Simulation summary

hybrid DFT (HSE06) predicts that Gd₂Hf₂O₇ (space group Fd3̄m) has a computed bandgap of 5.00 eV. hybrid DFT (HSE06) predicts that NaRbS (space group P4/nmm) has a computed bandgap of 3.47 eV. r2SCANh predicts that Y7GaNb8O32 (space group P1) has a computed bandgap of 4.72 eV. hybrid DFT (HSE06) gives AgCdInSe₃ (space group I4̄2d) a computed bandgap of 1.05 eV. Experimentally, CuGaSeTe (I-42d) has a band gap of 1.5 eV (film, optical transmittance and reflectance). r2SCAN+rVV10 predicts that CuGaSeTe (space group I2₁2₁2₁) has a computed bandgap of 0.56 eV. hybrid DFT (HSE06) gives Ag₃Cl₆Sc (space group R3̄) a computed bandgap of 4.28 eV. GW (G₀W₀@r2SCAN) predicts that Ca₂O₃Rb₂ (space group P2₁/c) (start: r²SCAN) has a computed bandgap of 4.66 eV. Experiment gives Ca2O7Sb2 (Imma) a band gap of 4.02 eV. hybrid DFT (HSE06) predicts that weberite Ca₂O₇Sb₂ has a computed bandgap of 3.85 eV.